Simulation summary

Crystal	Space group	Case	Theory	Result	experimental value
MoCoTa	Imma, #74	(1+1) SL	DFT (PBEsol)	ρ 12.91 g cm⁻³; avg. NN distance rNN 2.616 angstrom; unit-cell edge length a 4.933 angstrom; unit cell dimension b 4.979 angstrom; lattice parameter c 7.037 angstrom; average bond length from Mo to its 6 closest atoms 2.478 angstrom	-
BaSiGe	P2/m, #10	(1+1) SL	r2SCAN meta-GGA	ρ 4.925 g cm⁻³; avg. NN distance rNN 2.756 angstrom; unit-cell edge length a 5.395 angstrom; unit cell dimension b 4.139 angstrom; lattice parameter c 7.188 angstrom; conventional unit cell angle β 90.01 °	-
Gd₂SbO₂	I4/mmm, #139	-	DFT (PBEsol)	ρ 7.941 g cm⁻³; avg. NN distance rNN 2.486 angstrom; unit-cell edge length a 3.841 angstrom; lattice parameter c 13.28 angstrom; average bond length from Sb to its 20 closest atoms 3.692 angstrom	a = 3.89 Å (single crystal, 293 K, single-crystal X-ray diffraction)
MgLaNdCoCd	Pmmm	1 + 1 superlattice	DFT (PBEsol)	ρ 6.187 g cm⁻³; avg. NN distance rNN 2.719 angstrom; unit-cell edge length a 4.967 angstrom; unit cell dimension b 5.043 angstrom; lattice parameter c 5.130 angstrom; average bond length from La to its 2 closest atoms 2.565 angstrom	-
Lu2TaNbO8	C2	1 + 1 superlattice	HSE06 hybrid DFT	ρ 8.757 g cm⁻³; avg. NN distance rNN 1.945 angstrom; unit-cell edge length a 6.939 angstrom; unit cell dimension b 10.86 angstrom; lattice parameter c 5.028 angstrom; conventional unit cell angle β 131.2 °	-
PtZrSSe₃	Cm, #8	-	r2SCAN+D3(BJ)	ρ 6.794 g cm⁻³; avg. NN distance rNN 2.511 angstrom; unit-cell edge length a 12.20 angstrom; unit cell dimension b 3.710 angstrom; lattice parameter c 6.097 angstrom; conventional unit cell angle β 100.4 °	-
In₃AuPd	P2/c, #13	(2+2) SL	r2SCAN meta-GGA	ρ 10.13 g cm⁻³; avg. NN distance rNN 2.760 angstrom; unit-cell edge length a 5.651 angstrom; unit cell dimension b 9.255 angstrom; lattice parameter c 8.120 angstrom; conventional unit cell angle β 90.91 °	-
CrVN	P31m, #157	(1+1) SL	r2SCAN meta-GGA	ρ 6.540 g cm⁻³; avg. NN distance rNN 1.931 angstrom; unit-cell edge length a 4.819 angstrom; lattice parameter c 4.430 angstrom; average bond length from Cr to its 3 closest atoms 1.922 angstrom; average bond length from V to its 3 closest atoms 1.981 angstrom	-
MoNbAs₄	P2/c, #13	(2+2) SL	r2SCAN meta-GGA	ρ 7.669 g cm⁻³; avg. NN distance rNN 2.567 angstrom; unit-cell edge length a 7.728 angstrom; unit cell dimension b 6.817 angstrom; lattice parameter c 9.220 angstrom; conventional unit cell angle β 119.4 °	-
WB₂	R3̄m, #166	-	r2SCAN meta-GGA	ρ 12.43 g cm⁻³; avg. NN distance rNN 1.936 angstrom; unit-cell edge length a 3.013 angstrom; lattice parameter c 20.95 angstrom; average bond length from W to its 10 closest atoms 2.342 angstrom	WB2 (hexagonal): density = 12.75 g/cm³
SnPtO	Pca2₁, #29	-	HSE06 hybrid DFT	ρ 11.40 g cm⁻³; avg. NN distance rNN 2.099 angstrom; unit-cell edge length a 5.765 angstrom; unit cell dimension b 5.795 angstrom; lattice parameter c 5.752 angstrom; avg. NN distance (Sn) 2.031 angstrom	-
Y₄GePTe₂	Cmmm, #65	-	r2SCAN meta-GGA	ρ 5.539 g cm⁻³; avg. NN distance rNN 2.981 angstrom; unit-cell edge length a 8.476 angstrom; unit cell dimension b 11.93 angstrom; lattice parameter c 4.237 angstrom; average bond length from Y to its 6 closest atoms 2.991 angstrom	-
SnPtSrSiGe	P4mm, #99	(1+1) SL	r2SCAN meta-GGA	ρ 7.706 g cm⁻³; avg. NN distance rNN 2.680 angstrom; unit-cell edge length a 4.532 angstrom; lattice parameter c 10.53 angstrom; average bond length from Sn to its 4 closest atoms 2.787 angstrom; average bond length from Si to its 4 closest atoms 2.560 angstrom	-
Cr₂LuYO₈	I4̄m2, #119	(1+1) SL	r2SCAN meta-GGA	ρ 5.278 g cm⁻³; avg. NN distance rNN 1.801 angstrom; unit-cell edge length a 7.080 angstrom; lattice parameter c 6.225 angstrom; average bond length from Y to its 8 closest atoms 2.355 angstrom; average bond length from Lu to its 8 closest atoms 2.332 angstrom	-
Cs3CuAgI	Pmma	2 + 2 superlattice	r2SCAN meta-GGA	ρ 4.287 g cm⁻³; avg. NN distance rNN 3.570 angstrom; unit-cell edge length a 6.476 angstrom; unit cell dimension b 12.93 angstrom; lattice parameter c 12.90 angstrom; avg. NN distance (Cu) 2.484 angstrom	-
Pt₃CoRh₂	Cmmm, #65	-	DFT (PBEsol)	ρ 16.87 g cm⁻³; avg. NN distance rNN 2.671 angstrom; unit-cell edge length a 3.815 angstrom; unit cell dimension b 11.44 angstrom; lattice parameter c 3.836 angstrom; average bond length from Pt to its 8 closest atoms 2.690 angstrom	-
1T-VSeS	P3m1	1 + 1 superlattice	rev-vdW-DF2	ρ 4.953 g cm⁻³; avg. NN distance rNN 2.388 angstrom; unit-cell edge length a 3.247 angstrom; lattice parameter c 5.948 angstrom; average bond length from Se to its 3 closest atoms 2.487 angstrom; average bond length from S to its 3 closest atoms 2.339 angstrom	-
CrC	P63/mmc	-	r2SCAN meta-GGA	ρ 6.379 g cm⁻³; avg. NN distance rNN 2.039 angstrom; unit-cell edge length a 2.716 angstrom; lattice parameter c 5.217 angstrom; average bond length from C to its 6 closest atoms 2.039 angstrom	-
YLaC₄	P4/mmm, #123	(1+1) SL	DFT (PBEsol)	ρ 5.071 g cm⁻³; avg. NN distance rNN 1.708 angstrom; unit-cell edge length a 3.772 angstrom; lattice parameter c 6.349 angstrom; average bond length from Y to its 10 closest atoms 2.700 angstrom; average bond length from La to its 10 closest atoms 2.702 angstrom	-
TiZrMg₂O₆	R3, #146	(1+1) SL	r2SCAN meta-GGA	ρ 4.356 g cm⁻³; avg. NN distance rNN 1.970 angstrom; unit-cell edge length a 5.175 angstrom; lattice parameter c 13.99 angstrom; average bond length from Ti to its 3 closest atoms 1.893 angstrom; average bond length from Zr to its 3 closest atoms 2.009 angstrom	-
MnFeCo2Ge2	P21/c	2 + 2 superlattice	r2SCAN meta-GGA	ρ 8.160 g cm⁻³; avg. NN distance rNN 2.377 angstrom; unit-cell edge length a 7.424 angstrom; unit cell dimension b 6.952 angstrom; lattice parameter c 5.897 angstrom; conventional unit cell angle β 90.07 °	-
rock-salt ZrC	-	-	r2SCAN meta-GGA	ρ 6.549 g cm⁻³; avg. NN distance rNN 2.357 angstrom; unit-cell edge length a 4.713 angstrom; average bond length from C to its 6 closest atoms 2.357 angstrom	density = 6.56 g/cm³ (fcc), a = 4.696 Å (cubic, 298 K)
Cd₂Zn₂Mg₂S₄TeSe	Cm, #8	(2+2) SL	r2SCAN meta-GGA	ρ 4.168 g cm⁻³; avg. NN distance rNN 2.452 angstrom; unit-cell edge length a 21.33 angstrom; unit cell dimension b 4.103 angstrom; lattice parameter c 14.26 angstrom; conventional unit cell angle β 109.3 °	-
SnIr₃	Pm3̄m, #221	-	r2SCAN meta-GGA	ρ 18.59 g cm⁻³; unit-cell edge length a 3.961 angstrom; average bond length from Ir to its 12 closest atoms 2.801 angstrom	-